Simulation summary

| Compound | Space group | System | Theory | Remark | Calculated E_g (direct) [eV] | lab value |
|---|---|---|---|---|---|---|
| gallium(III) arsenide | - | +1.5% biaxial strain in the (001) plane | GW (G0W0 from PBE) | - | 0.737 | unstrained GaAs (zincblende, F-43m): band gap = 1.4 eV |
| boron monoarsenide | F4̄3m | on the lattice of BP | GW (G0W0 from PBE) | - | 4.378 | unstrained BAs (F-43m): smallest direct gap = 4.12 eV (298 K, ellipsometry) |
| MgAl2S4 | Fd-3m | - | PBE | - | 2.560 | MgAl2S4 (Pnma): optical gap = 4.33 eV (at 13 K, by optical absorption, on a single crystal) |
| beta-cristobalite silicon dioxide | I4̄2d | - | GW (G0W0 from PBE) | - | 8.934 | SiO2 (P42/mnm): optical gap = 8.75 eV (single crystal, 290 K, optical absorption threshold) |
| zinc-blende aluminium nitride | - | - | HSE06@PBE | - | 5.507 | AlN (F-43m): smallest direct gap = 5.93 eV (film, spectroscopic ellipsometry) |
| alpha-aluminium hydride | - | at 4.5 GPa | PBE | - | 2.811 | AlH3 (R-3c) at ambient pressure: optical gap = 3.72 eV (powder, UV-vis diffuse reflectance absorption edge) |
| calcium acetylide-I | I4/mmm | +1.5% uniaxial strain along [110] | PBE0@PBE | - | 4.499 | - |
| zinc-blende aluminium phosphide | - | - | GW (G0W0 from PBE) | - | 4.128 | smallest direct gap = 3.6 eV (cubic, 4.2 K, at Γ point) |
| indium(III) nitride | - | at 1.5 GPa | r²SCAN | doubtful: the gap is so narrow that the bands may be crossed or inverted | 0.105 | InN (P63mc) at ambient pressure: band gap = 0.67 eV (direct) |
| zinc(II) oxide | - | +3.6% biaxial strain in the (0001) plane, other dimensions held | GW (G0W0 from PBE) | - | 1.761 | unstrained ZnO (wurtzite, P63mc): band gap = 3.37 eV |
| B1 strontium monotelluride | - | - | GW (G0W0 from PBE) | - | 3.596 | smallest direct gap = 3.6 eV (optical spectroscopy) |
| ordered In₀.₇₅Al₀.₂₅N | R3̄m | - | rev-vdW-DF2 | - | 0.558 | - |